DFT results

* anglesite (PbSO4) (Pnma): HSE06 calculated min. direct gap 6.00 eV
* Ag5Ga2 (C2/c), (31-2) surface: r2SCAN surface formation energy 0.8 J/m^2
* La₄Ga₂Sn₅ (P2/m, no. 10): r2SCAN D_calc 6.81 g/cm^3, energy relative to competing phases 10 meV per atom, cohesion energy 4.24 eV per atom, D(E_F) 0.30 per eV per atom
* Lu3SbO7 (Cmcm): r²SCANh calculated min. direct gap 4.79 eV, calculated band gap with SOC 4.49 eV, D_calc 9.12 g/cm^3, energy relative to competing phases -30 meV per atom
* Ta3SeI7 (P63mc): HSE06+D3 calculated bandgap energy 1.2 eV
* Na₂GeSe₃ (P2₁/c, no. 14), start: r²SCAN: GW (G0W0 from r²SCAN) calculated bandgap energy 3.3 eV [observed: band gap 2.6 eV (absorption edge in optical transmission)]
* Sr₃Au₄Al₄ (I4̄3m, no. 217), (211) surface: PBEsol surface formation energy 0.9 J/m^2
* Li₂Mg₂Cu (R3̄m, no. 166): LDA shear modulus 25 GPa, elastic modulus 63 GPa